Calculated properties

Q: What does r2SCAN with HSE06 band edges give for the point defect W$_{\mathrm{Ta}}$ in M'-TaYO$_4$ in P2/c (under the most favorable growth conditions for the defect)?
A: The formation energy with Fermi level at valence band top (charge +1) is -3.55 eV, the formation energy with Fermi level at valence band top (charge 0) is 0.42 eV, the formation energy with Fermi level at valence band top (charge -1) is 5.22 eV, the formation energy with Fermi level at valence band top (charge -2) is 11.18 eV and the formation energy with Fermi level at valence band top (charge -3) is 16.27 eV.

Task: estimate the r2SCAN result for AgIrTi$_4$ in P4/mmm.
Answer: field gradient Vzz (Ir) -6.62 ×10²¹ V/m², field gradient's asymmetry (Ir) 0.00, quadrupole coupling size (Ir) 131 MHz and highest NQR line (Ir) 65.3 MHz

Q: What does r2SCAN+SOC give for GaNbFe$_2$ in P4/mmm?
A: The orbital moments (spins along c, Fe) is 0.048 μB.

Q: What does r2SCAN+SOC give for electrons in MgZn4S5 in P3m1?
A: The Seebeck coefficient at 600 K (doping 1e+18 per cm³) is -380 μV/K, the Seebeck coefficient at 600 K (doping 1e+19 per cm³) is -191 μV/K and the Seebeck coefficient at 600 K (doping 1e+20 per cm³) is -66 μV/K.

Q: What does HSE06 give for the point defect Va$_{\mathrm{Ge}}$ in CuLa$_3$GeSe$_7$ in P6$_3$?
A: The transition level above valence band (+1/0) is 0.77 eV and the transition level below conduction band (+1/0) is 1.38 eV.

Task: estimate the G₀W₀@PBE result for InCuTe$_2$ in I$\bar{4}$2d (geometry from r2SCAN plus rVV10 nonlocal correlation).
Answer: calculated least direct gap 0.79 eV
Experiment gives it a band gap of 1.06 eV.

Task: estimate the r2SCAN+SOC result for V2RuGa in Immm.
Answer: magnetic anisotropy constant 0.42 MJ/m³ and magnetic anisotropy energy 0.071 meV per magnetic atom

Task: estimate the r2SCAN result for La2Ir4Ga3Al in P-4m2.
Answer: field gradient Vzz (La) -0.27 ×10²¹ V/m², field gradient's asymmetry (La) 0.93, quadrupole coupling size (La) 1.34 MHz and highest NQR line (La) 0.262 MHz

Q: What does r2SCAN give for Al$_4$Au$_3$PtCa$_2$ in P$\bar{4}$m2?
A: The field gradient Vzz (Pt) is 5.56 ×10²¹ V/m² and the field gradient's asymmetry (Pt) is 0.00.

Q: What does r2SCAN+SOC give for Pd$_2$Ni$_7$Fe in P2/m?
A: The orbital moments (spins along [−0.39 0 1], Fe) is 0.057 μB, the orbital moments (spins along [−0.39 0 1], Pd) is 0.028 μB, the orbital moments (spins along [1 0 0.40], Fe) is 0.050 μB and the orbital moments (spins along [1 0 0.40], Pd) is 0.024 μB.

Q: What does r2SCAN+rVV10 with HSE06 band edges give for ZnSnAs$_2$(101) on an AgInSe$_2$(101) substrate, coincidence cell 2 (remark: this method missed its lab check)?
A: The valence offset (film less substrate) is 0.45 eV and the conduction offset (film less substrate) is 0.21 eV.

Task: estimate the r2SCAN+rVV10 with HSE06 band edges result for ZnAl$_2$S$_4$(100) on an In$_2$O$_3$(100) substrate (remark: this method missed its lab check).
Answer: valence offset (film less substrate) 0.73 eV and conduction offset (film less substrate) 1.54 eV

Task: estimate the r2SCAN result for BaOsO5 in Imm2.
Answer: quadrupole coupling size (Os) 1161 MHz and highest NQR line (Os) 581 MHz

Q: What does r2SCAN+SOC give for CrSe$_3$ in P2$_1$/m?
A: The magnetic anisotropy constant is 0.14 MJ/m³ and the magnetic anisotropy energy is 0.077 meV per magnetic atom.

Q: What does r2SCAN+SOC give for V$_2$SiO$_4$ in Fd$\bar{3}$m?
A: The magnetic anisotropy constant is 0.076 MJ/m³ and the magnetic anisotropy energy is 0.017 meV per magnetic atom.

Task: estimate the HSE06+SOC result for electrons in In$_4$RhCa in Pmma.
Answer: Seebeck coefficient at 900 K (doping 1e+18 per cm³) 4 μV/K, Seebeck coefficient at 900 K (doping 1e+19 per cm³) 4 μV/K, Seebeck coefficient at 900 K (doping 1e+20 per cm³) 4 μV/K and Seebeck coefficient at 900 K (doping 1e+21 per cm³) 4 μV/K

Q: What does r2SCAN with HSE06 band edges give for the point defect Ge$_{\mathrm{Zn}}$ in B4 ZnO (under the most favorable growth conditions for the defect) (remark: further charges may be stable)?
A: The formation energy with Fermi level at valence band top (charge +1) is -1.66 eV and the formation energy with Fermi level at valence band top (charge 0) is 0.83 eV.

Q: What does r2SCAN+rVV10 give for GaZnBa$_2$ in R3m?
A: The field gradient Vzz (Zn) is 9.24 ×10²¹ V/m², the field gradient's asymmetry (Zn) is 0.03, the quadrupole coupling size (Zn) is 27.2 MHz, the highest NQR line (Zn) is 8.17 MHz, the field gradient Vzz (Ga) is 1.36 ×10²¹ V/m² and the field gradient's asymmetry (Ga) is 0.31.

Q: What does r2SCAN with HSE06 band edges give for Ga$_2$AsSb(001) covered by Na (remark: this method failed a lab check: a barrier's change between two contacts on one III–V crystal; this method failed a lab check: a barrier's change between two nitrides or other such compounds on Si or Ge)?
A: The electron barrier is 0.04 eV.

Task: estimate the r2SCAN result for the 197Au Mössbauer spectrum of Ba2Pd6AuB in R-3m.
Answer: quadrupole splitting (Au) -3.93 mm/s, field gradient Vzz (Au) -37.1 ×10²¹ V/m² and field gradient's asymmetry (Au) 0.00

Q: What does r2SCAN+SOC give for Zn$_2$Co$_4$Mn in Cmmm?
A: The orbital moments (spins along c, Mn) is 0.019 μB and the orbital moments (spins along a, Mn) is 0.019 μB.

Q: What does r2SCAN give for GaCdCuS$_3$ in Cm?
A: The rms displacement along one axis at 298 K (Cu) is 0.130 Å, the rms displacement along one axis at 298 K (Cd) is 0.121 Å, the rms displacement along one axis at 298 K (Ga) is 0.098 Å and the rms displacement along one axis at 298 K (S) is 0.099 Å.

Q: What does r2SCAN+rVV10 give for the neutral point defect Va$_{\mathrm{S}}$ in NbLiCs$_2$S$_4$ in P$\bar{1}$ (Wyckoff 2i, x = 0.38, y = 0.06, z = 0.83, sulfur-rich growth)?
A: The defect formation energy is 3.89 eV.

Task: estimate the r2SCAN with HSE06 band edges result for vanadium substituting for aluminum in α-Al$_2$O$_3$ (under the most favorable growth conditions for the defect).
Answer: formation energy with Fermi level in mid gap 0.56 eV

Q: What does r2SCAN give for InHgSr$_3$ in Cmcm?
A: The field gradient Vzz (Hg) is -1.86 ×10²¹ V/m², the field gradient's asymmetry (Hg) is 0.06, the quadrupole coupling size (Hg) is 17.4 MHz and the highest NQR line (Hg) is 8.71 MHz.

Q: What does r2SCAN+SOC give for PdGeS in Pca2$_1$ (remark: The undoped crystal's own electrons and holes change the coefficient by 10 μV/K or more up to 10¹⁸ per cm³ at 300 K, up to 10¹⁹ at 600 K and up to 10²⁰ at 900 K, and the second set's often at heavier doping and lower temperature too. Those values, of which some even have their sign reversed, hang on the gap, and on giving electrons and holes the same relaxation time. r2SCAN usually makes a gap too narrow. HSE06 gives these bands a gap of 0.46 eV)?
A: The undoped Seebeck coefficient (b, 300 K) is -85 μV/K.

Task: estimate the r2SCAN with HSE06 band edges result for interstitial In in In2TeO6 in P321 (in the growth that favours it most) (remark: further charges may be stable).
Answer: formation energy with Fermi level in mid gap 0.49 eV

Q: What does r2SCAN give for the 193Ir Mössbauer spectrum of IrNi$_4$Co$_4$ in I4/mmm?
A: The quadrupole splitting (Ir) is -0.03 mm/s.

Q: What does r2SCAN+rVV10 with HSE06 band edges give for HfSiO$_4$(100) on a PbSe(110) substrate (remark: this method missed its lab check)?
A: The conduction offset (film less substrate) is 3.31 eV.

Q: What does HSE06+SOC give for Pt$_4$SrP$_6$ in C2/c?
A: The undoped Seebeck coefficient (second, 900 K) is -6 μV/K and the undoped Seebeck coefficient (third, 900 K) is -11 μV/K.

Task: estimate the r2SCAN+rVV10 with HSE06 band edges result for Ni$_2$Si(100) on BiS$_2$(10$\bar{1}$) (remark: this method failed a lab check: a barrier's change between two metals on one substrate).
Answer: electron barrier 0.38 eV

Q: What does r2SCAN+SOC give for InSb$_2$Se in C2/m (remark: The undoped crystal's own electrons and holes change the coefficient by 10 μV/K or more up to 10¹⁹ per cm³ at 300 K, up to 10²⁰ at 600 K and up to 10²⁰ at 900 K, and the second set's often at heavier doping and lower temperature too. Those values hang on the overlap, and on giving electrons and holes the same relaxation time. r2SCAN can close a real gap. HSE06 gives these bands a gap of 0.17 eV)?
A: The undoped Seebeck coefficient with scattering by density of states (600 K) is -4 μV/K.